First-principles data

compound, symmetry, system, experiment, method, remark, result
rhombohedral bismuth iron oxide, R3c, -, "ordered moment 3.9 μB (for Fe, give or take 0.2, including the spin that spreads onto neighbouring oxygen, at 5 K, by inelastic neutron scattering, on a single crystal)", PBEsol+U, -, maximum spin magnetic moment on a single atom 4.176 μB
PdNiCuIn2, P3m1, "neutral Cu-on-Pd antisite (next to 3 Cu, 5 In and 3 Ni), 30-atom cell, from the pure elements", -, LDA, doubtful: it includes the strain energy of another functional's geometry, ΔEf 0.84 eV
cubic MgRhSb, F-43m, "point defect Ca_{Mg}, sublattice concentration 1/8", -, r2SCAN, -, D(E) averaged from about 0.4 eV below to about 0.4 eV above EF 0.579 states/eV per atom
orthorhombic Ag3BrI2 (100) surface, Imm2, slab thickness = 11.3 Å, -, HSEsol, -, valence band maximum below the vacuum level 6.63 eV